First-principles data

Calculations on InBe15Si16As32 in I-4 with r²SCANh yield a crystallographic density D_x of 4.21 g/cm3 and an energy relative to competing phases of 27 meV atom⁻¹.

With r²SCAN+rVV10, we obtain for PdCuCsS5 in P21/m an atomic volume of 22.8 Å3/atom.

In the lab, In2Ge2O7 (C2/m) shows a band gap of 4.43 eV. Calculations on In2Ge2O7 in P21/c with HSE06 hybrid DFT yield a calculated min. direct gap of 3.79 eV.

With r²SCAN+U, we obtain for VNiO4 in C2/m a bulk modulus of 130 GPa.

Calculations on the (0001) surface of BaTa2V2O11 in R-3m with the study of adsorption in HSE06+D4 (starting from r²SCAN's structures) yield an OH adsorption energy (HSE06+D4) of 2.29 eV.

With r2SCAN meta-GGA, we obtain for a single arsenic impurity atom in Ta2MgN3 in P63/mcm an enthalpy of solution of As substituting for N of 3.63 eV, an enthalpy of solution of As substituting for N at the solubility limit of 4.80 eV and an As_N defect relaxation volume ΔV_rel of 14.8 Å^3.

With r2SCAN meta-GGA, we obtain for OsMnDy in Cmcm a bulk modulus of 133 GPa.

With r2SCAN meta-GGA, we obtain for Be3Ta in R-3m (spin polarisation off) an atomic volume of 10.4 Å3/atom.

With r2SCAN meta-GGA, we obtain for FeV12Ge3 in Pmmm a crystallographic density D_x of 7.03 g/cm3, an energy relative to competing phases of 7 meV atom⁻¹, a cohesive energy of 4.83 eV per atom and a density of states at the Fermi level of 0.99 per eV per atom.

Calculations on the (001) Al4ZnNi2La surface in Immm (spin polarisation off) with r2SCAN meta-GGA yield a work function φ of 3.10 eV.

With the study of doping limits (r²SCAN, against HSE06's band edges), we obtain for MgP2 in P43212 a p-type pinning level E_pin − E_VBM of 0.04 eV and an E_CBM − E_pin for n-type doping of -0.264 eV.

Calculations on VY3O6 in Ia-3 with r²SCAN+U (remark: the magnetic order is undecided) yield a magnetic moment per atom of 0.20 μB/atom.

Calculations on the (011) CuRbSe4 surface in P212121 with r²SCAN+rVV10 yield a γ_surf of 0.29 J/m^2.

Measurements on FeSrO3 (Pm-3m) find an ordered moment of 2.7 μB (cubic perovskite, for Fe, spiral order, near-stoichiometric oxygen) and a saturation moment per atom of 0.7 μB (in a saturating field, 4 K, pulsed-field magnetization along [111]). Calculations on cubic perovskite FeSrO3 in Pm-3m with r²SCAN+rVV10 yield a maximum on-site magnetic moment of 3.15 Bohr magnetons, a saturation magnetisation μ_0M_s of 0.81 T, an absolute spin polarisation at the Fermi level of 6 % and an energy of the lowest non-ferromagnetic order relative to the ferromagnetic state of 8 meV per magnetic atom.

Calculations on Co2MgGd2 in Cmmm with r2SCAN meta-GGA yield a bulk modulus of 54 GPa.

Calculations on GaHo3O6 in Cmc21 with DD-r²SCANH (remark: 4f levels left out) yield a smallest vertical gap relative to the band gap E_g, both from DD-r2SCANH of 0.13 eV.

With r2SCAN meta-GGA, we obtain for Ge2ON2 in Cmc21 a single-particle level of the hole polaron measured from the VBM of 1.24 eV and a self-trapping energy E_ST of a hole of 0.40 eV.

With r2SCAN meta-GGA, we obtain for the (11-20) face of zincite (ZnO) a γ_surf of 1.17 J/m^2.

Calculations on the (100) Sb2TeS2 surface in Pnma with r²SCAN+rVV10 yield a γ_surf of 0.17 J/m^2.

With r²SCAN+rVV10, we obtain for the (201) CuPd2Ba3 surface in Pnma a γ_surf of 0.61 J/m^2.

Calculations on thortveitite (Sc2Si2O7) in C2/m with r²SCAN+U yield a formation enthalpy of -3.54 eV per atom.

Measurements on Zn5La (P6/mmm) find a formation enthalpy of -188 kJ/mol (give or take 0.039, at 298 K, by solution calorimetry in tin). With r²SCAN+rVV10, we obtain for Zn5La in P6/mmm a formation enthalpy of -0.35 eV per atom.

Calculations on the (001) Ag2BaTlTe4 surface in I4mm with r2SCAN meta-GGA yield a γ_surf of 0.19 J/m^2.

With r2SCAN meta-GGA, we obtain for Hf5YN6 in C2/m an elongation of the crystal's equilibrium form of 1, an equilibrium morphology flatness of 1.008, an average surface energy γ_avg of the Wulff particle of 1.57 J/m^2 and a formation energy of a 5 nm nanoparticle of -1.721 eV per atom.